{"compound": "GaInSSe", "space_group": "Pmn21, orthorhombic", "method": "DFT-r2SCAN", "remark": "doubtful: it relaxed to a cell whose proportions differ from the given one's by over 8%", "total (electronic + ionic) dielectric constant": 13.0}
{"compound": "Rb4AuBr3", "space_group": "Cmmm", "method": "DFT-PBEsol", "total (electronic + ionic) dielectric constant": 5.6}
{"compound": "Y2ScAlS6", "space_group": "R3", "method": "r2SCAN+D3(BJ)", "total (electronic + ionic) dielectric constant": 17.5}
{"compound": "Cs3K2AuSb2", "space_group": "R-3m", "system": "+2.4% biaxial strain in the (0001) plane, other dimensions held", "method": "DFT-r2SCAN", "total (electronic + ionic) dielectric constant": 13.2}
{"compound": "Na2RbSbO4", "space_group": "I-42m, tetragonal", "system": "biaxial ε_∥ = +1%, (001) plane", "method": "DFT-PBEsol", "total (electronic + ionic) dielectric constant": 7.0}
{"compound": "potassium scandium selenide KScSe2", "space_group": "R-3m, rhombohedral", "method": "DFT-PBEsol", "total (electronic + ionic) dielectric constant": 15.1}
{"compound": "Sc3GaO6", "space_group": "Cmc21", "system": "at 12 GPa", "method": "DFT-r2SCAN", "total (electronic + ionic) dielectric constant": 13.9}
{"compound": "Al4ScSb4P", "space_group": "I-4, tetragonal", "method": "DFT-PBEsol", "total (electronic + ionic) dielectric constant": 13.9}
{"compound": "cesium lithium aluminum fluoride Cs2LiAlF6", "space_group": "P-3m1, trigonal", "system": "lattice parameters set to Cs2LiRhF6 values", "method": "r2SCAN+D3(BJ)", "total (electronic + ionic) dielectric constant": 8.1}
{"compound": "α-ZnP2", "space_group": "P43212", "system": "+3% shear strain between [001] and [100]", "method": "DFT-PBEsol", "total (electronic + ionic) dielectric constant": 11.1, "measured": "unstrained ZnP2 (P21/c): static permittivity = 10.1 (along b)"}
{"compound": "zinc indium aluminum sulfide ZnInAlS4", "space_group": "I-4, tetragonal", "system": "(100) biaxial strain, ε_∥ = +3%, ε_⊥ = 0", "method": "DFT-PBEsol", "total (electronic + ionic) dielectric constant": 9.1}
{"compound": "Li2O", "space_group": "P42/mnm", "system": "-3.6% biaxial strain in the (110) plane", "method": "DFT-PBEsol", "total (electronic + ionic) dielectric constant": 7.3, "measured": "unstrained Li2O (Fm-3m): static permittivity = 8.8 (polycrystal, 298 K)"}